Simulation summary

| formula | symmetry | system | functional | result | experimental value |
|---|---|---|---|---|---|
| Zn$_{6}$As$_{3}$P | R-3m | - | LDA | density of states within about 0.2 eV of the Fermi level 0.178 states/eV per atom | - |
| PtRu | P-6m2 | biaxially strained by +3% in the (11-20) plane | PBEsol | volume 14.7 Å³ per atom | - |
| wurtzite magnesium monosulfide | P6$_{3}$mc | - | PBE | lowest optical phonon at the zone centre (negative if imaginary) 89.48 cm⁻¹; mean electronic relative permittivity 4.033; long-wavelength refractive index (mean over directions) 2.008; birefringence (extraordinary less ordinary index) 0.025 | MgS (Fm-3m): refractive index = 2.268 (at 589 nm, 298 K); MgS (rock-salt, Fm-3m): electronic permittivity = 5.11 |
| lanthanum scandium oxide (LaScO$_{3}$) | P3m1 | - | MACE-MPA-0 (machine-learned potential) | volume 14.3 Å³ per atom | LaScO3 (Pnma): volume = 13.31 Å³/atom (diffraction) |